Simulation summary

Compound  Space group  System  Theory  Result  measured
TaWS4  P-6m2  ε_biax = -0.5% in the (0001) plane  optB88-vdW  D(E) averaged from about 0.2 eV below to about 0.2 eV above E_F 0.399 states/eV per atom; E_strained − E_unstrained 0.874 meV/atom; average in-plane normal stress (+ tensile, − compressive) -1.421 GPa  -
MgCr2O4 (magnesium chromite)  I41/amd  ε_biax = +1% in the (001) plane  rigid-ion Morse (force field)  volume per atom 10.6 A^3/atom  unstrained MgCr2O4 (I41/amd): volume = 10.31 Å³/atom (diffraction)